InGa4Sb5 [Imm2], (100) surface, 8.8 Å film
functional: PBEsol
ionization energy: 4.58 eV

Ca3V2O8 [C2/m], Sn substituting for V, 1 in 8
functional: HSE06
calculated widest gap near the Fermi level: 2.905 eV
calculated gap between filled and empty levels: 2.231 eV
net spin moment of the cell: 1 μB
largest spin moment on one atom: 0.831 μB
experimental value: undoped Ca3V2O8 (R3c): band gap = 3.55 eV (powder, UV-vis diffuse reflectance)

orthorhombic Au<sub>4</sub>CuGa [Cmmm], (010)-oriented surface, slab thickness = 21.7 Å
functional: r2SCAN+D3(BJ)-ATM
work function: 4.87 eV

CaCu5-type NdPt<sub>5</sub>, Y atom occupying a Nd lattice site (YNd), 1 out of 6
functional: PBEsol
lattice constant a: 5.333 Å
lattice constant c: 4.376 Å
mean distance from the doped site to its 18 nearest neighbours: 3.315 Å
change in volume per atom: -0.176 %

cubic MgYPdAu [F-43m], (110)-oriented surface, slab thickness = 11.9 Å
functional: r²SCAN
work function: 3.36 eV

SrMgH4 [Cmc21], Ba substituting for Sr, 1 in 8
functional: M06-SX
calculated widest gap near the Fermi level: 3.880 eV
calculated gap between filled and empty levels: 3.880 eV

rhombohedral KIrF<sub>6</sub> [R-3m]
functional: LDA
net magnetic moment: 0.25 μB/atom

PdNiSn, (010)-oriented film, about 9 Å thick, orientation given in the ordered crystal's axes, with copper in place of the outermost palladium
functional: PBEsol
density of states within about 0.2 eV of the Fermi level: 0.479 states/eV per atom

RbSrCl3 [Pnma], (001) surface, 11.4 Å film
functional: PBEsol
surface energy: 0.26 J/m2

CaTi2IrO8 [Cmmm], neutral O interstitial, 24-atom cell
functional: LAK
density of states within about 0.4 eV of the Fermi level: 0.420 states/eV per atom

Zn3Se2Te [P3m1], Br substituting for Se (site 1 of 4), 1 in 16
functional: vdW-DF3-opt1
calculated gap between filled and empty levels: 0.000 eV

triclinic PdGaF<sub>6</sub> [P-1]
functional: PET-MAD-S 1.6 (machine-learned potential)
remark: without LO-TO splitting
highest zone-center phonon frequency: 602 cm-1